DFT results

Calculations on hexagonal BiSc3Te2 (bismuth scandium telluride) in #194 with r²SCAN yield an incompressibility of 65 GPa.
Calculations on cubic Ta-Mo compound TaMo3 in #225 with r²SCAN yield an incompressibility of 257 GPa.
With r²SCAN, we obtain for tetragonal Li-Ba-Ag-Bi compound LiBa2Ag3Bi4 in #115 an incompressibility of 45 GPa.
With r²SCAN, we obtain for beta-V2N in #162 an incompressibility of 287 GPa.
With r²SCAN+rVV10, we obtain for rhombohedral Ge1 O4 Zn2 in #148 an incompressibility of 123 GPa. Measurements on it find a bulk modulus of 117.8 GPa (powder, 295 K, synchrotron X-ray diffraction in a diamond anvil cell).
With r²SCAN+rVV10, we obtain for tetragonal Cu2InAlTe4 (copper indium aluminum telluride) in #82 an incompressibility of 55 GPa.
With r²SCAN+rVV10, we obtain for orthorhombic ordered MgTe0.25Se0.75 in #31 an incompressibility of 47 GPa.
With r²SCAN, we obtain for tetragonal Mn7 O12 Si1 in #142 an incompressibility of 188 GPa.
Calculations on monoclinic Ca-Cu-In compound Ca2CuIn3 in #8 with r²SCAN yield an incompressibility of 50 GPa.
With r²SCAN+rVV10, we obtain for tetragonal Sc-Os-Pb compound Sc2OsPb in #123 an incompressibility of 92 GPa.
Calculations on Sc2TaCo3 in P-3m1 with r²SCAN+rVV10 yield an incompressibility of 145 GPa.
With r²SCAN, we obtain for Sc2Cu3Al5 in Cmc21 an incompressibility of 105 GPa.
With r²SCAN, we obtain for orthorhombic NaBiO3 (sodium bismuth oxide) in #62 an incompressibility of 104 GPa.
Calculations on monoclinic YTa3O9 (yttrium tantalum oxide) in #11 with r²SCAN yield an incompressibility of 149 GPa.
Calculations on pseudobrookite-type Ti3O5 with r²SCAN yield an incompressibility of 195 GPa.
Calculations on stannite Cu2CdSiTe4 with r²SCAN+rVV10 yield an incompressibility of 57 GPa.
Calculations on hexagonal Ho-Rh-In compound Ho3Rh2In4 in #174 with r²SCAN+rVV10 yield an incompressibility of 94 GPa.
Calculations on monoclinic Ca2Mn3O8 (calcium manganese oxide) in #12 with r²SCAN+U yield an incompressibility of 144 GPa. When Ca2Mn3O8 (C2/m) is measured, the bulk modulus is 136.8 GPa (monoclinic layered, 290 K, high-pressure neutron powder diffraction).
Calculations on monoclinic Cs2Mg3SnP4 (cesium magnesium tin phosphide) in #8 with r²SCAN+rVV10 yield an incompressibility of 39 GPa.
With r²SCAN, we obtain for rhombohedral LiTbS2 (lithium terbium sulfide) in #166 an incompressibility of 51 GPa.
With r²SCAN, we obtain for orthorhombic MnMoN2 (manganese molybdenum nitride) in #57 an incompressibility of 252 GPa.
With r²SCAN, we obtain for CsCuMgS2 in I-4m2 an incompressibility of 36 GPa.
Calculations on Ag2SeO4 in Fddd with r²SCAN+rVV10 yield an incompressibility of 72 GPa.
With r²SCAN, we obtain for tetragonal SmCu4P2 (samarium copper phosphide) in #136 an incompressibility of 129 GPa.
With r²SCAN+rVV10, we obtain for Sc4GeTe3 in Cmmm an incompressibility of 71 GPa.
With r²SCAN+rVV10, we obtain for As2Te3 in P21/c an incompressibility of 20 GPa. As measured, As2Te3 (C2/m) has a bulk modulus of 24 GPa (powder, high-pressure X-ray diffraction).
Calculations on orthorhombic Ca-Ir-Sn compound CaIrSn2 in #63 with r²SCAN yield an incompressibility of 85 GPa.
With r²SCAN+rVV10, we obtain for triclinic Ca2Bi10O17 (calcium bismuth oxide) in #1 an incompressibility of 41 GPa.
With r²SCAN+U, we obtain for rhombohedral B2 Ce1 Cr1 O6 in #148 an incompressibility of 162 GPa.
With r²SCAN, we obtain for hexagonal Ti-In compound Ti4In3 in #176 an incompressibility of 94 GPa.
Calculations on rhombohedral LuMoC2 (lutetium molybdenum carbide) in #166 with r²SCAN yield an incompressibility of 242 GPa.
Calculations on orthorhombic Ge1 O4 Zr1 in #65 with r²SCAN yield an incompressibility of 229 GPa. Measurements on Ge1 O4 Zr1 (I41/a) find a bulk modulus of 238 GPa (high-pressure angle-dispersive powder X-ray diffraction).